- Cr2MnAs2 [P4_2/nmc]: r2SCAN+rVV10 largest atom-resolved magnetic moment 3.76 μB, J_s 0.00 T, magnitude of the spin polarization at the Fermi level 0.00 %, energy by which FM order is favored over the best competing order -297.6 meV per magnetic atom
- Dy2MoO5 [P2/m]: r2SCAN meta-GGA ρ_calc 7.91 g/cm^3, decomposition energy ΔE_d (compound minus competing phases) 33 meV per atom
- Pb3Ti2O7 [I4/mmm]: HSE06 hybrid DFT computed E_g^dir 3.10 eV
- Au2AgPb(111) surface [Fm-3m]: r2SCAN+rVV10 surface energy 0.79 J/m^2
- Sc2TiAl [Fm-3m]: r2SCAN meta-GGA magnetic moment per atom 0.00 Bohr magnetons per atom
- anatase-type SnO2 [I41/amd]: the learned potential PET-MAD, at its own relaxed structure and not DFT's volume after relaxation with a machine learning potential 13.67 Å³/atom, MLIP formation energy (MLIP-relaxed structures) -1.774 eV atom⁻¹, MLIP energy above competing phases (MLIP-relaxed structures) 86 meV per atom; vs measured: SnO2 (P42/mnm): volume = 11.91 Å³/atom (diffraction); SnO2 (rutile, P42/mnm): formation enthalpy = -138.8 kcal/mol
- Sc3Ge [I-4]: r2SCAN meta-GGA computed band gap E_g 0.00 eV
- InGa3Se6 [P-3m1]: r2SCAN+rVV10 enthalpy of formation -0.53 eV atom⁻¹
- CoAlCrBSe6 [P-1]: r2SCAN+rVV10 cell volume per atom 20.7 Å³/atom
- CrMoN2 [R3m]: r2SCAN meta-GGA enthalpy of formation -0.63 eV atom⁻¹
- MgSO4·5H2O [P-1]: r2SCAN+rVV10 ρ_calc 2.00 g/cm^3, decomposition energy ΔE_d (compound minus competing phases) 0 meV per atom, E_coh 3.97 eV atom⁻¹; vs measured: density = 1.904 g/cm³ (pentahydrite, X-ray)
- YBe4Al [F-43m]: r2SCAN meta-GGA computed band gap E_g 0.00 eV
- Ni2GeTe5 [P-3m1]: r2SCAN+rVV10 ρ_calc 7.19 g/cm^3, decomposition energy ΔE_d (compound minus competing phases) 8 meV per atom, E_coh 3.49 eV atom⁻¹, total DOS at the Fermi energy 0.44 per eV per atom
- Mo5O12 [R-3c]: r2SCAN+U largest atom-resolved magnetic moment 1.63 μB, J_s 0.00 T, energy by which FM order is favored over the best competing order -29.2 meV per magnetic atom
- Li3CoFeS4 [P1]: r2SCAN meta-GGA enthalpy of formation -0.98 eV atom⁻¹
- Na4SnTe4 [P-42_1c]: G0W0 with spin-orbit coupling computed band gap E_g 2.18 eV